Simulation summary

At the r2SCAN+U level, Al7CrO10(OH)4 (P1) shows a volume of 7.7 Å³ per atom.
According to PBE, tetragonal MnPd$_{3}$Ge (P4/nmm) has a volume of 16.0 Å³ per atom.
At the r2SCAN+U level, NaFeIr2O8 (C2/c) shows a volume of 11.2 Å³ per atom.
At the r²SCAN level, tetragonal LiYScCu$_{2}$ (P4$_{2}$/mnm) (non-spin-polarized) shows a volume of 19.4 Å³ per atom.
According to r2SCAN+rVV10, tetragonal SrAgSeF (P4/nmm) has a volume of 19.8 Å³ per atom.
At the r2SCAN+U level, PdF2-type cobalt(II) fluoride shows a volume of 10.7 Å³ per atom. Experimentally, CoF2 (P42/mnm) has a volume of 11.69 Å³/atom (diffraction).
At the r²SCAN level, trigonal cobalt (P-3m1) shows a volume of 10.7 Å³ per atom. As measured, Co (Fm-3m) has a volume of 11.17 Å³/atom (diffraction).
At the r2SCAN+D4 level, triclinic BPH$_{3}$F$_{5}$ (P1) shows a volume of 10.8 Å³ per atom.